| formula | symmetry | method | V/N [Å³/atom] | experiment |
|---|---|---|---|---|
| TaReO6 | P2_1 | BEEF-vdW | 14 | - |
| Cu2O | C2/m | r2SCAN+U+rVV10 | 13 | Cu2O (Pn-3m): volume = 12.96 Å³/atom (diffraction) |
| Tl2OsO6 | P4_2/mnm | r2SCAN meta-GGA | 13 | - |
| LaSi | Cmcm | r2SCAN meta-GGA | 26 | LaSi (Pnma): volume = 25.16 Å³/atom (diffraction) |
| Li2FeO3 | C2/m | r2SCAN+U | 8 | - |
| Ni4Si | I4/m | r2SCAN meta-GGA | 10 | - |
| CrReB4 | Pmma | r2SCAN meta-GGA | 9 | - |
| Ta2Fe3GaAs | R3m | r2SCAN meta-GGA | 14 | - |
| Cu27Pb2Sn24Sb4 | R-3m | r2SCAN meta-GGA | 19 | - |
| Gd24Ga8O47 | Pm | r2SCAN meta-GGA | 14 | - |
| Re5RuN2 | Pmc2_1 | r2SCAN meta-GGA | 12 | - |
| Ni30OsSi9 | Cm | r2SCAN meta-GGA | 11 | - |
| Sm4LuAg8In3 | Pm-3m | r2SCAN meta-GGA | 22 | - |
| Ta4Nb4InSe3 | P4mm | optB88-vdW | 19 | - |
| CoPSe | Pbca | r2SCAN+rVV10 | 15 | - |
| Li2Ba2SrCaSi2N6 | Cc | r2SCAN meta-GGA | 16 | - |
| RaAg2GeS4 | I222 | r2SCAN meta-GGA | 25 | - |
| Sn2SiS4 | P2_1/c | r2SCAN+rVV10 | 25 | - |
| Mn11O12 | P4/nmm | r2SCAN+U | 11 | - |
| CsRbSn2P2 | P2_1/m | r2SCAN meta-GGA | 35 | - |
| AuI | P3_221 | r2SCAN meta-GGA | 36 | AuI (P42/ncm): volume = 32.48 Å³/atom (diffraction) |
| Tl2Cr3O12 | P2_1/c | r2SCAN+U | 16 | Tl2Cr3O12 (Pbcn): volume = 14.35 Å³/atom (293 K, diffraction) |
| Cs2Rh2Cu4P5 | I4/mmm | r2SCAN meta-GGA | 20 | - |
| ScGa2AlO6 | Pna2_1 | r2SCAN meta-GGA | 10 | - |